Ba5GaZn4 (No. 123) by r2SCAN meta-GGA -> lattice parameter a 4.076 Å, length of lattice vector c 20.43 Å, density 4.981 g/cm^3, ⟨dNN⟩ 3.524 Å, minimum interatomic distance 3.514 Å
MoSiTi (No. 62), vanadium-on-molybdenum substitution, 1 in 8 by r2SCAN+D3(BJ)-ATM+SOC (remark: doubtful: it includes the strain energy of another functional's geometry) -> ΔE_sub -0.4 eV
ordered Cd0.6Zn0.4Te (No. 119) by DFT (PBEsol) -> calculated E_gap 0.8 eV; vs expt.: Cd0.6Zn0.4Te (alloy, F-43m): band gap = 1.84 eV (film, 4.5 K, exciton photoluminescence plus binding energy)
Ir4RuSc6 (No. 71) by HSE06 hybrid DFT -> calculated E_gap 0.0 eV